[DFT (PBEsol)] MgY2Cu (P4/mmm): E_form = -0.1 eV/atom
[MN15] InGaBP3 (P3m1), -1% equibiaxial strain in (0001): calculated VBM–CBM gap = 2.5 eV
[DFT (PBEsol)] Pt2Ni4Al3Ge3 (I4/mmm): D(E) averaged from about 0.4 eV below to about 0.4 eV above E_F = 0.394 states/eV per atom
[PET-MAD-S 1.6 (machine-learned potential)] Ga3Al2P4As (R3m): lowest zone-center optical phonon frequency (negative if imaginary) = 55.64 cm^-1, κ_l,avg (300 K) = 45.46 W/(m K), κ_L perpendicular to c at 300 K = 53.41 W/(m K), κ_L,c(300 K) = 29.57 W/(m K), average lattice thermal conductivity of the isotopically pure crystal at 300 K = 46.71 W/(m K)
[HSE06 hybrid DFT] scandium(III) nitride (P-6m2): lowest zone-center optical phonon frequency (negative if imaginary) = 82.49 cm^-1
[LAK] MoMnFeAl (P4mm): D(E) averaged from about 0.2 eV below to about 0.2 eV above E_F = 0.372 states/eV per atom, average electron speed at the Fermi level = 2.694 10⁵ m/s
[DFT (PBEsol)] Cd2YPO6 (R-3): static ε_r = 32
[DFT (PBEsol)] Al7NAs6 (R3): bulk modulus B_0 = 82 GPa
[MS2] RhIrNi2Al4 (Pmm2): D(E) averaged from about 0.2 eV below to about 0.2 eV above E_F = 0.399 states/eV per atom
[r2SCAN+D3(BJ)-ATM] Sc2SnO (R-3m): calculated VBM–CBM gap = 0.0 eV
[HSE06 hybrid DFT] GaB3P3Sb (Cm): mean atomic volume = 15 Å³ per atom
[optB88-vdW] Ag2Hf2NbPO10 (C2) (remark: doubtful): directionally averaged hole effective mass (harmonic mean) = 4.273 m₀
[PET-OMat-S+D3(BJ) (machine-learned potential)] CsTl2NbTe4 (I-42m): E_form = -0.4 eV/atom
[r2SCAN+D3(BJ)] NaAgO2 (C2/c): calculated smallest direct gap = 1.876 eV
[DFT (PBEsol)] LaPtTe (P-6m2): C13 = 58.52 GPa, C33 = 108.5 GPa, C44 = 47.81 GPa, direction-averaged Drude plasma frequency = 3.568 eV, intraband plasma frequency ω_p (E ∥ ab) = 2.995 eV, Drude plasma energy ħω_p along the c axis = 4.502 eV
[HSE06 hybrid DFT] WNb2S2Se4 (P3m1) (remark: doubtful: it includes the strain energy of another functional's geometry): E_form = -0.8 eV/atom
[r2SCAN+D3(BJ)-ATM] Ag2ZnSiO4 (Pc), [001] axis strained uniaxially by +1%: mean atomic volume = 13 Å³ per atom; vs experimental value: unstrained Ag2ZnSiO4 (Pc): volume 12.98 Å³/atom (diffraction)
[DFT (PBEsol)] In4Ga3P7 (R3m) (remark: without LO-TO splitting): highest Γ-point phonon frequency = 371 cm^-1
[SCAN] Pt2B (P63/mmc): E_form = -0.2 eV/atom
[r2SCAN meta-GGA] Y3Rh2Ag (P4/mmm), +1.5% biaxial strain in the (001) plane: mean in-plane stress σ_∥ (positive = tensile) = 1.665 GPa
[r2SCAN meta-GGA] C15 LaNi2: D(E) averaged from about 0.2 eV below to about 0.2 eV above E_F = 0.560 states/eV per atom
[PET-MAD-S 1.6 (machine-learned potential)] Fr2NbOF5 (I4mm), [100] axis strained uniaxially by -1.5%: mean atomic volume = 24 Å³ per atom
[r2SCAN+rVV10] Ba2LiAuAs2 (P-6m2), +2% biaxial strain in the (10-10) plane: D(E) averaged from about 0.2 eV below to about 0.2 eV above E_F = 0.020 states/eV per atom, E(ε) − E(0) = 6.493 meV per atom, mean in-plane stress σ_∥ (positive = tensile) = 1.860 GPa
[r2SCAN+D3(BJ)] silicon ditelluride (C2/c): mean atomic volume = 35 Å³ per atom
[DFT (PBEsol)] Fr2AgAsCl6 (Fm-3m): mean atomic volume = 28 Å³ per atom
[HISS] RuAg3 (P-6m2), lattice parameters set to RuRh3 values: D(E) averaged from about 0.2 eV below to about 0.2 eV above E_F = 0.326 states/eV per atom, spin polarization P close to the Fermi level = -22.56 %
[AM05] Co4GaSn3 (Pmmm) (remark: doubtful: it includes the strain energy of another functional's geometry): E_form = 0.0 eV/atom
[CHGNet 0.3.0 (machine-learned potential)] HfTaPt10 (C2/m), -1% equibiaxial strain in (001): lowest zone-center optical phonon frequency (negative if imaginary) = 30.47 cm^-1
[DFT (PBEsol)] PdCu (R-3m): mean atomic volume = 13 Å³ per atom; vs experimental value: PdCu (Pm-3m): volume 13.34 Å³/atom (diffraction)
[DFT (PBEsol)] ordered Ta0.5Nb0.5Bi (Pmm2): mean atomic volume = 22 Å³ per atom
[HSE06 hybrid DFT] Cd2HgZn2Te5 (R3m): calculated smallest direct gap = 1.099 eV, directionally averaged hole effective mass (harmonic mean) = 0.232 m₀
[r2SCAN meta-GGA] ordered BeS0.5Se0.5 (P-4m2), P = 4.5 GPa (remark: without LO-TO splitting): highest Γ-point phonon frequency = 660 cm^-1